Computed values

PBE+D3(BJ) gives Ga2TeSe (P-6m2) (+2% uniaxial strain along [11-20]) a c of 16.19 Å, a density of 5.219 g/cc, an average nearest-neighbor distance of 2.513 Å, a minimum first-shell distance around Se of 2.522 Å, a largest Se–ligand distance in the first coordination shell of 2.541 Å and an average transverse strain of -0.454 %.
r2SCAN gives TiHfCN (P4/mmm, tetragonal) ((100) biaxial strain, ε = -2.4%) a c of 4.288 Å, a density of 9.809 g/cc, an average nearest-neighbor distance of 2.144 Å, a minimum first-shell distance around Hf of 2.144 Å, a largest Hf–ligand distance in the first coordination shell of 2.233 Å and a lattice strain perpendicular to the (100) planes of 1.345 %.
PBE predicts that AlH3 (R-3c) (-2.4% biaxial strain in the (0001) plane) has a c of 11.93 Å, a density of 1.506 g/cc, an average nearest-neighbor distance of 1.722 Å, a minimum first-shell distance around Al of 1.722 Å, a largest Al–ligand distance in the first coordination shell of 1.722 Å and a lattice strain perpendicular to the (0001) planes of 0.684 %. Experiment gives unstrained AlH3 (R-3c) a = 4.449, c = 11.804 Å (powder) and a density of 1.48 g/cm³.
PBEsol gives Mg₂Ge₂N₃Cl₃ (R3, rhombohedral) ((101̄0) biaxial strain, ε = +3.6%) a c of 17.89 Å, a density of 3.557 g/cc, an average nearest-neighbor distance of 2.111 Å, a minimum first-shell distance around Mg of 2.125 Å, a largest Mg–ligand distance in the first coordination shell of 2.658 Å and a lattice strain perpendicular to the (101̄0) planes of -1.631 %.